Calculated properties

According to HSE06, Rb2Cu2HfTe4 (space group C222) has a calculated min. direct gap of 2.31 eV, a calculated band-gap energy (incl. SOC) of 1.93 eV and a calculated min. direct gap (incl. SOC) of 2.27 eV.

At the HSE06 level, iron oxide (Fe9O10) (space group No. 2) shows a calculated min. direct gap of 1.80 eV.

At the GW (G0W0@r2SCAN) level, magnesium mercury telluride (MgHg2Te3) (space group No. 36) shows a calculated min. direct gap of 1.28 eV, a quasiparticle weight at the valence band maximum of 0.74, a renormalisation factor Z at the conduction-band minimum of 0.77, a calculated band-gap energy (incl. SOC) of 1.04 eV and a calculated min. direct gap (incl. SOC) of 1.04 eV.

At the HSE06 level, C13H15NO3 (space group No. 2) shows a calculated min. direct gap of 4.19 eV and a calculated band-gap energy (incl. SOC) of 4.19 eV.

According to HSE06, B1 Ca1 O4 Y1 (space group No. 62) has a calculated min. direct gap of 6.06 eV and a calculated band-gap energy (incl. SOC) of 6.06 eV.

According to r2SCAN+U+rVV10, cadmium manganese bromide (CdMnBr4) (space group No. 10) has a calculated min. direct gap of 3.30 eV.

According to HSE06, cesium silver bromide (Cs5AgBr4) (space group No. 139) has a calculated min. direct gap of 1.93 eV and a calculated band-gap energy (incl. SOC) of 1.93 eV.

At the HSE06 level, RbAgRu2O8 (space group C2/m) shows a calculated min. direct gap of 0.93 eV.

According to HSE06, C12H22N6O10 (space group P-1) has a calculated min. direct gap of 4.27 eV and a calculated band-gap energy (incl. SOC) of 4.25 eV.

According to HSE06, SnO (space group Cmce) has a calculated min. direct gap of 2.50 eV, a calculated band-gap energy (incl. SOC) of 2.09 eV and a calculated min. direct gap (incl. SOC) of 2.49 eV. Experimentally, SnO (P4/nmm) has a smallest direct gap of 2.5 eV and a band gap of 0.7 eV.

At the r²SCAN level, thallium copper palladium fluoride (Tl2CuPdF6) (space group No. 139) shows a calculated min. direct gap of 1.21 eV and a calculated band-gap energy (incl. SOC) of 1.02 eV.

At the HSE06 level, Nb(PF6)F4 (space group P-1) shows a calculated min. direct gap of 6.77 eV and a calculated band-gap energy (incl. SOC) of 6.77 eV.

According to HSE06, Ag1 In1 O5 Se1 (space group No. 15) has a calculated min. direct gap of 2.47 eV and a calculated band-gap energy (incl. SOC) of 2.26 eV.

At the HSE06 level, C9H8S3 (space group P212121) shows a calculated min. direct gap of 3.33 eV and a calculated band-gap energy (incl. SOC) of 3.32 eV.

At the HSE06 level, sodium scandium ruthenium oxide (Na3Sc2RuO6) (space group No. 12) shows a calculated min. direct gap of 2.17 eV.

At the r²SCAN level, barium titanium niobium oxide (Ba2Ti3Nb4O18) (space group No. 14) shows a calculated min. direct gap of 3.31 eV.

According to HSE06, Rb2W2O3(O2)4·3H2O (space group No. 2) has a calculated min. direct gap of 4.85 eV, a calculated band-gap energy (incl. SOC) of 4.77 eV and a calculated min. direct gap (incl. SOC) of 4.79 eV.

At the r2SCAN+rVV10 level, Cs3HIBr (space group P21/m) shows a calculated min. direct gap of 3.41 eV and a calculated band-gap energy (incl. SOC) of 3.16 eV.

According to HSE06, B2 Fr2 Hf1 O6 (space group No. 166) has a calculated min. direct gap of 4.28 eV, a calculated band-gap energy (incl. SOC) of 4.28 eV and a calculated min. direct gap (incl. SOC) of 4.28 eV.

At the HSE06 level, GaGeI (space group Cmcm) shows a calculated min. direct gap of 0.92 eV, a calculated band-gap energy (incl. SOC) of 0.86 eV and a calculated min. direct gap (incl. SOC) of 0.88 eV.

According to HSE06, B-type Sc2O3 (space group C2/m) has a calculated min. direct gap of 5.51 eV and a calculated band-gap energy (incl. SOC) of 5.23 eV. Experimentally, Sc2O3 (Ia-3) has a band gap of 5.7 eV. Experimentally, Sc2O3 (cubic, Ia-3) has a band gap of 6.0 eV.

According to HSE06, WFe2P12 (space group Pbcn) has a calculated min. direct gap of 0.87 eV, a calculated band-gap energy (incl. SOC) of 0.37 eV and a calculated min. direct gap (incl. SOC) of 0.84 eV.

According to HSE06, potassium sodium selenide (KNaSe3) (space group No. 36) has a calculated min. direct gap of 1.78 eV and a calculated band-gap energy (incl. SOC) of 1.59 eV.

According to r²SCAN, potassium gold oxide (K2AuO2) (space group No. 139) has a calculated min. direct gap of 0.44 eV and a calculated band-gap energy (incl. SOC) of 0.20 eV.